Within r²SCAN+U, KMnF3 (space group Cmcm) is found to have a calculated band gap of 4.14 eV.
Within HSE06, LiCrSe2 (space group P6_3mc) is found to have a calculated band gap of 1.45 eV.
Li5AuO4 (space group C2/m) was studied in HSE06, where its calculated band gap equals 3.87 eV.
Within r²SCAN+rVV10, NaAs2F7 (space group Pmmn) is found to have a calculated band gap of 5.19 eV.
BeF2 (space group P-62c) was studied in r²SCAN+rVV10, where its calculated band gap equals 8.94 eV.
Within HSE06, KClO4 (space group I4_1/a) is found to have a calculated band gap of 7.77 eV. Measurements on KClO4 (Pnma) find a band gap of 6.0 eV (approximate value).
ThMn12-type YCo12 was studied in r²SCAN, where its calculated band gap equals 0.00 eV.
Within HSE06+D3, AlOF (space group Cmcm) is found to have a calculated band gap of 7.61 eV.
Within an optimally tuned hybrid, CaCO3 (space group P2_12_12_1) is found to have a calculated band gap of 9.76 eV.
CoNi5Ga (space group Cm) was studied in r²SCAN, where its calculated band gap equals 0.00 eV.
CsScS2 (space group C2/c) was studied in HSE06, where its calculated band gap equals 3.58 eV.
Within r²SCAN, Rh5Cu2Ga3 (space group R-3m) is found to have a calculated band gap of 0.00 eV.
Bi2CuO2Br3 (space group P-42m) was studied in HSE06, where its calculated band gap equals 1.44 eV.
KNiSnO4 (space group C2/m) was studied in r²SCAN, where its calculated band gap equals 1.09 eV.
Within HSE06, NaCuHfSe3 (space group Cmcm) is found to have a calculated band gap of 1.04 eV. Experiment gives NaCuHfSe3 (P21/m) a band gap of 1.3 eV (powder, diffuse reflectance).
Na13Zn4As3 (space group R3m) was studied in PBE, where its calculated band gap equals 0.00 eV.
Within HSE06, AgRhSe2 (space group R-3m) is found to have a calculated band gap of 0.41 eV.
CsCdSbTe2S (space group Cmc2_1) was studied in HSE06, where its calculated band gap equals 1.36 eV.
Rh2SbTe2 (space group P63/mmc) was studied in r²SCAN+rVV10, where its calculated band gap equals 0.00 eV.
CdO (space group Fm-3m) was studied in HSE06+D3, where its calculated band gap equals 0.98 eV. In experiments on CdO (Fm-3m), the band gap is 0.8 eV.
K3Na(NO3)4 (space group R3) was studied in r²SCANh, where its calculated band gap equals 4.66 eV.
ThSe2S (space group Pnma) was studied in HSE06, where its calculated band gap equals 2.03 eV.
Within PBE, WOs (space group Pmma) (spin-restricted) is found to have a calculated band gap of 0.00 eV. Measurements on WOs (phase not stated) find a band gap of 0 eV (a metal, no gap).
Within r²SCAN, Be3Al2Si5C8 (space group P3m1) is found to have a calculated band gap of 0.59 eV.
Within r²SCAN, AlWO4 (space group Pmmm) is found to have a calculated band gap of 0.00 eV.
Pb5Bi2O8 (space group P4mm) was studied in HSE06, where its calculated band gap equals 1.84 eV.
Within HSE06, MgTa2S6 (space group C2/m) is found to have a calculated band gap of 0.53 eV.
K4P2O7 (space group R3m) was studied in r²SCAN, where its calculated band gap equals 4.41 eV.
Cs2S2 (space group P-62m) was studied in r²SCAN+rVV10, where its calculated band gap equals 1.78 eV.
Within HSE06, Ba2ThZrO6 (space group C2/m) is found to have a calculated band gap of 5.37 eV.
MnUO4 (space group Imma) was studied in HSE06, where its calculated band gap equals 1.45 eV.
Within HSE06, HBO2 (space group Pmn2_1) is found to have a calculated band gap of 7.17 eV.